{"formula": "Ni₂InSb", "sg": "Pmn2₁, #31", "case": "(010) surface plane, film 18.3 angstroms in thickness", "xc": "PBEsol", "γ_surf [J/m2]": 1.23}
{"formula": "nickel (Ni)", "sg": "Fm3̄m, #225", "case": "(111) surface plane, film 10.0 angstroms in thickness", "xc": "LDA", "remark": "doubtful: it includes the strain energy of another functional's geometry", "γ_surf [J/m2]": 2.61, "experiment": "Ni (Fm-3m): mean surface energy 2.28 J/m²"}
{"formula": "zinc silicon nitride (ZnSiN₂)", "sg": "R3m, #160", "case": "(112̄0) surface plane, film 6.1 angstroms in thickness", "xc": "HSE06@PBE", "computed direct band gap [eV]": 2.869}
{"formula": "SrPd₂As₂", "sg": "I4/mmm, #139", "case": "neutral Sr vacancy, 25-atom supercell, elemental reference states", "xc": "r2SCAN", "remark": "doubtful: it includes the strain energy of another functional's geometry", "energy of formation [eV]": 3.94}
{"formula": "SnSi₃Ge₄", "sg": "R3m, #160", "case": "neutral Si antisite on the Sn site, 32-atom supercell, elemental reference states", "xc": "PBE", "energy of formation [eV]": -0.30}
{"formula": "InCr₃O₄Cl₄", "sg": "Pmm2, #25", "xc": "LDA+U", "harmonic mean of the directional hole effective masses [m_0]": 1.061, "largest atomic spin magnetic moment [Bohr magnetons]": 2.981}
{"formula": "Hf₆S₁₀TeSe", "case": "freestanding sheet", "xc": "r2SCAN", "remark": "doubtful: it includes the strain energy of another functional's geometry", "E_f [eV per atom]": -1.73}
{"formula": "delafossite silver aluminate", "sg": "R3̄m, #166", "case": "Mg replacing Al, 1 of 7 replaced", "xc": "PBE", "computed widest DOS gap near the Fermi level E_F [eV]": 1.574, "computed highest occupied to lowest unoccupied eigenvalue gap [eV]": 0.000, "experiment": "undoped AgAlO2 (R-3m): optical gap 3.6 eV (powder, diffuse reflectance)"}
{"formula": "Cs₃As₅O₉", "sg": "P31m, #157", "case": "neutral O vacancy (2-fold site), simulation box of 34 atoms", "xc": "PBE", "average outward relaxation of the first-neighbor shell around the defect [Å]": 0.258, "maximum atomic displacement in the host lattice [Å]": 0.292}
{"formula": "InGaPSb", "sg": "P3m1, #156", "case": "Pb replacing In, 1 of 9 replaced", "xc": "PBEsol", "electronic density of states near the Fermi level (within about 0.4 eV) [states/eV per atom]": 0.223}
{"formula": "TaSi₃C₄", "sg": "P3m1, #156", "case": "(112̄0) surface plane, film 6.3 angstroms in thickness", "xc": "PBEsol", "ionization potential (IP) [eV]": 4.65}
{"formula": "corundum-type V2O3", "sg": "R-3c", "case": "(0001) surface, 4.8 Å film", "xc": "PBE", "magnetic moment [μ_B/atom]": 0.80}
{"formula": "GaAlO₃", "sg": "R3c, #161", "case": "(112̄0) surface plane, film 9.8 angstroms in thickness", "xc": "r2SCAN", "electron affinity (EA) [eV]": 4.54}
{"formula": "oP10-iron tetraboride", "case": "(010) surface plane, film 5.3 angstroms in thickness", "xc": "PBE", "remark": "doubtful", "electronic density of states near the Fermi level (within about 0.2 eV) [states/eV per atom]": 0.473}
{"formula": "Sn₅Si₃", "sg": "P4̄3m, #215", "case": "P replacing Si, 1 of 12 replaced", "xc": "PBE", "computed highest occupied to lowest unoccupied eigenvalue gap [eV]": 0.000}
{"formula": "CoNiSi2", "sg": "Pmc21", "case": "(010) surface, 17.5 Å film", "xc": "LDA", "remark": "doubtful: it includes the strain energy of another functional's geometry", "γ_surf [J/m2]": 3.40}
{"formula": "MoVTe₄", "sg": "Pmma, #51", "case": "freestanding sheet, 1 layer thick", "xc": "rev-vdW-DF2", "electronic density of states near the Fermi level (within about 0.2 eV) [states/eV per atom]": 0.680}
{"formula": "HfSnS4", "sg": "I41/a", "case": "(110) surface, 6.6 Å film", "xc": "PBE", "γ_surf [J/m2]": 0.46}
{"formula": "anti-K2NiF4-type Ca₄Bi₂O", "xc": "r2SCAN", "volume [A^3/atom]": 26.6}
{"formula": "In₂AlN₃", "sg": "Imm2, #44", "case": "neutral H interstitial defect, 30-atom supercell, elemental reference states", "xc": "PET-OMAD-S (machine-learned potential)", "energy of formation [eV]": 0.57}
{"formula": "Heusler MnCo₂Si", "case": "(110) surface plane, film 3.9 angstroms in thickness", "xc": "PBE", "remark": "doubtful: it includes the strain energy of another functional's geometry", "γ_surf [J/m2]": 2.34}
{"formula": "stannous fluoride (SnF₂)", "sg": "P4₁2₁2, #92", "case": "In replacing Sn, 1 of 8 replaced", "xc": "PBE", "total spin magnetic moment of the cell [Bohr magnetons]": 1, "largest atomic spin magnetic moment [Bohr magnetons]": 0.429}
{"formula": "InAl₃AsPSb₂", "sg": "Pmm2, #25", "case": "neutral In antisite on the P site, 32-atom supercell, elemental reference states", "xc": "PBE", "energy of formation [eV]": 2.30}
{"formula": "stishovite (silica)", "sg": "P4₂/mnm, #136", "case": "(001) surface plane, film 6.7 angstroms in thickness", "xc": "RPBE", "remark": "doubtful: it includes the strain energy of another functional's geometry", "γ_surf [J/m2]": 2.58, "experiment": "SiO2 (phase not stated): mean surface energy 0.287 J/m² (surface free energy in vacuo)"}